Computed values

Task: estimate the PBE result for the cadmium zinc telluride CdZnTe₂ (P4̄m2).
Answer: computed electronic band gap 0.72 eV

Q: What does MACE-MPA-0 (machine-learned potential) give for the silver niobium sulfide AgNbS₃ (R3) (R3 atomic arrangement with 50% mixed pairs)?
A: The frequency of the highest optical mode at Γ in the computed cell is 396.2 cm^-1 and the total energy with respect to the R3c-ordered phase is -50.68 meV atom⁻¹.

Task: estimate the PET-MAD-S 1.6 (machine-learned potential) result for Ga₃AlSb₂As₂ (Cm).
Answer: cell volume per atom 26.0 Å3/atom

Q: What does r2SCAN give for full-Heusler TaFe2Al (Fm-3m)?
A: The Voigt–Reuss–Hill shear modulus is 161.1 GPa, the isotropic Young's modulus in the Voigt–Reuss–Hill (VRH) scheme is 394.9 GPa, the C11 is 454.9 GPa, the C12 is 130.7 GPa, the C13 is 133.8 GPa and the C33 is 453.3 GPa.

Task: estimate the PBE result for the cesium rubidium scandium selenide CsRbSc₂Se₄ (C2/m).
Answer: cell volume per atom 29.0 Å3/atom

Q: What does MACE-MPA-0+D3(BJ) (machine-learned potential) give for the sodium lanthanum zirconium oxide NaLaZr₂O₆ (P4/mmm) (remark: without LO-TO splitting)?
A: The highest phonon wavenumber at q = 0 (without LO–TO splitting) is 789 cm^-1.

Task: estimate the SevenNet-l3i5 (machine-learned potential) result for the barium tin zirconium oxide BaSnZr₂O₆ (Pmm2).
Answer: wavenumber of the lowest-lying optical phonon at the Brillouin zone centre (negative if imaginary) 32.63 cm^-1

Q: What does PBE+D3(BJ) give for Sn2S3Se (Pm) (+2% biaxial strain in the (100) plane)?
A: The computed min. direct gap is 0.953 eV.

Task: estimate the HSEsol result for the vanadium oxide VO₂ (Pnma).
Answer: magnetization M 0.33 μ_B/atom

Q: What does PBEsol give for a two-dimensional crystal of HfSnS₂Se₂?
A: The a is 3.640 angstrom, the cell length b is 6.473 angstrom, the mean nearest-neighbour distance is 2.587 angstrom, the separation of the outermost nuclei along the surface normal is 3.269 angstrom, the shortest S–X distance (X in the first shell) is 2.544 angstrom and the longest S–X distance (X = first-shell neighbor) is 2.577 angstrom.

Q: What does PBE give for hcp Re (P6₃/mmc) (under biaxial strain of +3% in the (112̄0) plane)?
A: The cell volume per atom is 15.5 Å3/atom.
Experiment gives unstrained Re (P63/mmc) a volume of 14.71 Å³/atom (diffraction).

Task: estimate the rev-vdW-DF2 result for Ge₄Si₃C₃ (R3m).
Answer: D(E) averaged from about 0.2 eV below to about 0.2 eV above EF 0.234 states/eV per atom

Q: What does PBEsol give for TaCo2 (Fd-3m) (-1% biaxial strain in the (111) plane) (remark: doubtful)?
A: The strain perpendicular to the (111) plane is 0.730 %.

Task: estimate the PBE result for NiRhCo2 (R-3m).
Answer: magnetization M 1.16 μ_B/atom

Task: estimate the GFN1-xTB (tight binding) result for SnSi4C5 (P3m1).
Answer: harmonic mean of the directional hole effective masses 1.204 m₀, Voigt–Reuss–Hill shear modulus 121.9 GPa, isotropic Young's modulus in the Voigt–Reuss–Hill (VRH) scheme 303.7 GPa, C11 400.4 GPa and C12 125.6 GPa

Task: estimate the PBEsol result for a sheet of HfZrN2Br2 (+6% uniaxial strain in its plane, at right angles to a shortest lattice vector).
Answer: computed electronic band gap 1.74 eV

Task: estimate the HSE06@PBE result for Y₂GeSiO₇ (Cm).
Answer: computed min. direct gap 6.307 eV

Task: estimate the PBE result for the cesium thallium lead fluoride CsTlPb₂F₆ (R3) (under biaxial strain of +1% in the (0001) plane).
Answer: a 6.967 angstrom, lattice parameter c 16.18 angstrom, density 6.339 g cm⁻³, mean nearest-neighbour distance 2.499 angstrom, shortest Cs–X distance (X in the first shell) 3.068 angstrom and longest Cs–X distance (X = first-shell neighbor) 3.176 angstrom

Q: What does PET-OMat-S (machine-learned potential) give for the lanthanum gallium nitride LaGa₂N₃ (P3̄m1)?
A: The cell volume per atom is 12.4 Å3/atom.

Task: estimate the PBE+D3(BJ) result for TiReS2Te2 (P-6m2).
Answer: formation energy from the elements -0.59 eV per atom

Task: estimate the r2SCAN result for Ba₆SiGeO₁₀ (I4̄2m) (under biaxial strain of +1% in the (110) plane) (remark: doubtful).
Answer: effective mass of electrons 0.55 m₀

Task: estimate the PBEsol result for Ge₅C₃ (Cm) (under biaxial strain of -1.5% in the (001) plane).
Answer: a 10.75 angstrom, cell length b 3.313 angstrom, lattice parameter c 6.431 angstrom, density 5.830 g cm⁻³, mean nearest-neighbour distance 1.892 angstrom and shortest Ge–X distance (X in the first shell) 1.975 angstrom

Task: estimate the r2SCAN+D3(BJ) result for Bi₃SbTe₆ (Pm) (+1.2% strain applied along the [100] axis).
Answer: cell volume per atom 34.6 Å3/atom

Task: estimate the PBEsol result for intermetallic TaNbMo₂ (Imm2).
Answer: density 11.83 g cm⁻³, mean nearest-neighbour distance 2.735 angstrom, a 3.194 angstrom, cell length b 4.488 angstrom, lattice parameter c 9.124 angstrom and average of the 14 shortest interatomic distances from the Ta site 2.955 angstrom